1. ordered Cd0.75Hg0.25F2 (#6): DFT (LDA) (remark: doubtful: it includes the strain energy of another functional's geometry) mixing enthalpy with respect to Pnma HgF2 and Pnma CdF2 1.792 meV/atom
2. Ni2Si3 (#194): DFT-r2SCAN (remark: without LO-TO splitting) highest-frequency Γ mode without LO–TO splitting 385 cm⁻¹
3. Ni2CaAs2 (#164): DFT-r2SCAN calculated density 5.711 g/cm³, avg. NN distance rNN 2.417 Å, length of lattice vector a 3.931 Å, c lattice constant 6.677 Å, mean Ca-site bond distance (CN = 6) 2.966 Å
4. Pb5SnSi2 (#82): HISS calculated energy band gap 0.00 eV
5. GePb5C2 (#156): DFT (LDA) atomic volume 23.7 Å³/atom
6. O (#12): HSE06+D3(BJ) calculated energy band gap 2.63 eV
7. Na2GeN2 (#139): DFT-HSE06 (remark: without LO-TO splitting) highest-frequency Γ mode without LO–TO splitting 996 cm⁻¹
8. BiMgO3 (#148), +2% (10-10) biaxial strain, out-of-plane dimension fixed: DFT-HSE06 avg. NN distance rNN 2.103 Å, minimum first-shell distance around Bi 2.127 Å, longest center-to-vertex distance in the Bi coordination polyhedron 2.378 Å
9. B19 WIr (Pmma), +1.5% biaxial strain in the (100) plane: DFT-PBEsol atomic volume 15.0 Å³/atom; vs expt.: unstrained WIr (Pmma): volume 14.78 Å³/atom (diffraction)
10. IrRuSc2 (#225), at the lattice parameters of Sc2RuCo: PBEsol+DMFT max. long-lived d moment (PM state) 0.064 Bohr magnetons, maximum equal-time d-shell moment 1.411 Bohr magnetons, effective mass enhancement 1.033
11. ScSeO3Cl (#11): DFT-PBEsol εs 11.0
12. Co2YGeAs (#42): OFR2 net magnetic moment μ 0.27 Bohr magnetons per atom
13. PtZnYGe2 (#22): DFT-HSE06 atomic volume 18.0 Å³/atom
14. PbGeSi3 (#160): MS2 (remark: doubtful: it includes the strain energy of another functional's geometry) ΔHf 0.34 eV/atom
15. CuAg2Mo2 (#107): DFT-PBEsol lowest q = 0 optical phonon frequency ν_opt (minus sign if imaginary) 82.01 cm⁻¹
16. PbGeTe4 (#97), biaxially strained by +0.5% in the (001) plane: DFT-r2SCAN atomic volume 31.5 Å³/atom